First-principles data

According to RPBE, VPtS4 (P2/m) (remark: doubtful: it includes the strain energy of another functional's geometry) has a formation energy per atom of -0.36 eV atom⁻¹.
At the GGA-PBE level, wurtzite aluminum nitride (under uniaxial strain of +1% in the [11-20] direction) (remark: without LO-TO splitting) shows a highest optical phonon frequency at Γ of 705 cm^-1. When AlN (F-43m) is measured, the highest zone-centre phonon is 646 cm⁻¹ (film, infrared spectroscopic ellipsometry).
According to rev-vdW-DF2, rocksalt hafnium nitride (remark: without LO-TO splitting) has a highest optical phonon frequency at Γ of 502 cm^-1.
At the GGA-PBEsol level, MgCdZnO3 (P3m1) (-2% equibiaxial strain in (11-20)) shows a strain component in the direction normal to (11-20) of 1.907 %.